Calculated properties

When La₂GaCoO₆ (R-3, rhombohedral) (on the lattice of La2InGaO6) is calculated with DFT (PBEsol), the net spin moment is 0.4 μB per atom. We ran r2SCAN meta-GGA on RbTaSe₂ (P-6m2, hexagonal) and found that its V/N is 24 Å3/atom. We ran r2SCAN meta-GGA on Cs₂Na₂OAt₂ (I4/mmm, tetragonal) (remark: doubtful) and found that its orientationally averaged effective hole mass (harmonic average) is 2.079 m_0. We ran DFT-LDA on Ga₃Al₃TeSe₂S₃ (P31m, trigonal) (-1% biaxial strain in the (0001) plane) and found that its V/N is 23 Å3/atom. When CaSb₂TiO₆ (R3, rhombohedral) is calculated with HSE06+BSE, the lowest direct exciton binding energy is 0.740 eV, the spectral position of the lowest-energy bright exciton is 3.318 eV and the RI at 589 nm (incl. excitons) is 2.492. We ran r2SCAN+D3(BJ) on Ti2HgCl4 (C2/m) (at 2 GPa) and found that its lowest optical-branch frequency at the BZ center (negative for an imaginary mode) is 17.69 cm⁻¹. When CdI2-type SnSe₂ (+2% uniaxial strain along [0001]) is calculated with PET-MAD-S 1.6+D3(BJ) (machine-learned potential), the average lattice thermal conductivity at 300 K is 5.270 W m-1 K-1, the phonon thermal conductivity κ_ph in the plane normal to c at 300 K is 7.549 W m-1 K-1, the lattice thermal conductivity in the c direction at 300 K is 0.713 W m-1 K-1 and the average lattice thermal conductivity of the isotopically pure crystal at 300 K is 5.355 W m-1 K-1. In the lab, unstrained SnSe2 (P-3m1) shows a thermal conductivity of 0.9 W/(m K) (single crystal, along c, 300 K, laser flash) and a thermal conductivity of 6.9 W/(m K) (single crystal, in the basal plane, 300 K, laser flash). When Hf₃VP₄ (P3m1, trigonal) is calculated with WC (remark: doubtful), the maximum local spin moment is 0.446 μB. When Cd₂Ge₂AsP₂Sb (C2, monoclinic) is calculated with SG4, the enthalpy of formation is 0.0 eV/atom. We ran PET-OMat-S (machine-learned potential) on Ti₃RuRh₂ (P4/mmm, tetragonal) and found that its C44 is 60.61 GPa, its Poisson's ratio (Voigt–Reuss–Hill average) is 0.406, its longitudinal sound speed in the polycrystalline material is 5.304 km s⁻¹, its speed of sound (shear waves, polycrystal) is 2.114 km s⁻¹ and its Θ_D (elastic) is 290.2 K. We ran r2SCAN meta-GGA on Ru₂PtNi (Cmmm, orthorhombic) and found that its distance from platinum to the furthest atom in its first coordination sphere is 2.673 Å. When RbKCaH₄ (I4mm, tetragonal) is calculated with HSE06 hybrid DFT, the theoretical minimum direct band gap is 4.523 eV, the Hill shear modulus is 13.81 GPa, the Young's modulus (Voigt–Reuss–Hill average) is 33.43 GPa, the C11 is 42.38 GPa, the C12 is 7.12 GPa and the C13 is 9.32 GPa. We ran r2SCAN meta-GGA on InB₃As₂Sb₂ (R3m, rhombohedral) (remark: without LO-TO splitting) and found that its maximum zone-center phonon frequency (no LO-TO splitting) is 646 cm⁻¹. When ZrPtGa (P6₃/mmc, hexagonal) (+1.5% uniaxial strain along [11-20]) is calculated with PET-MAD-S 1.6 (machine-learned potential), the lowest optical-branch frequency at the BZ center (negative for an imaginary mode) is -54.56 cm⁻¹. We ran PET-OMat-S (machine-learned potential) on HfMoGa (I4mm, tetragonal) (remark: without LO-TO splitting) and found that its maximum zone-center phonon frequency (no LO-TO splitting) is 201 cm⁻¹. We ran DFT (PBEsol) on ScIrGa₂ (Cmcm, orthorhombic) (+1.5% uniaxial strain along [010]) and found that its V/N is 16 Å3/atom. When In₄GaAs₃Sb₂ (R3m, rhombohedral) (+1.5% biaxial strain in the (11-20) plane, other dimensions held) is calculated with SOGGA, the theoretical E_g is 0.0 eV. When K₂GeCl₆ (I4/m, tetragonal) is calculated with MACE-MPA-0 (machine-learned potential), the V/N is 29 Å3/atom. We ran OFR2 on ZrTi2Ru3 (P4/mmm) and found that its enthalpy of formation is -0.7 eV/atom. When InMgF₃ (Pm-3m, cubic) is calculated with DFT (PBEsol), the enthalpy of formation is -2.7 eV/atom. When Sc₂ZrPdPt₂ (C2/c, monoclinic) is calculated with PET-OMat-S (machine-learned potential), the Hill shear modulus is 41.67 GPa, the Young's modulus (Voigt–Reuss–Hill average) is 112.9 GPa, the frequency of the highest optical mode at Γ in the computed cell is 221.6 cm⁻¹, the Poisson's ratio (Voigt–Reuss–Hill average) is 0.354, the longitudinal sound speed in the polycrystalline material is 4.335 km s⁻¹ and the speed of sound (shear waves, polycrystal) is 2.059 km s⁻¹. We ran optPBE-vdW on As₂Se₃ (R-3m, rhombohedral) (+3.6% biaxial strain in the (0001) plane, other dimensions held) and found that its E(ε) − E(0) is 22.13 meV/atom and its average in-plane stress (σ_xx + σ_yy)/2 (tensile > 0) is 3.796 GPa. When Sc₄Se₃STe₂ (C2, monoclinic) (+2% biaxial strain in the (010) plane, other dimensions held) is calculated with DFT (PBEsol) (remark: doubtful), the low-frequency dielectric constant is 25. When La₂Ag₆AlGa₃ (P-6m2, hexagonal) (on the lattice of Sr2Ag6AlGa3) is calculated with DFT (PBEsol), the lowest optical-branch frequency at the BZ center (negative for an imaginary mode) is 44.96 cm⁻¹.